Calculated properties

AlZn3Ca2 in Cm, no. 8 was studied in hybrid DFT (HSE06), where its cell volume per atom equals 22 Å³ per atom. nisbite (NiSb2) was studied in DFT (LDA), where its cell volume per atom equals 20 Å³ per atom. Experiment gives NiSb2 (Pnnm) a volume of 19.00 Å³/atom (diffraction).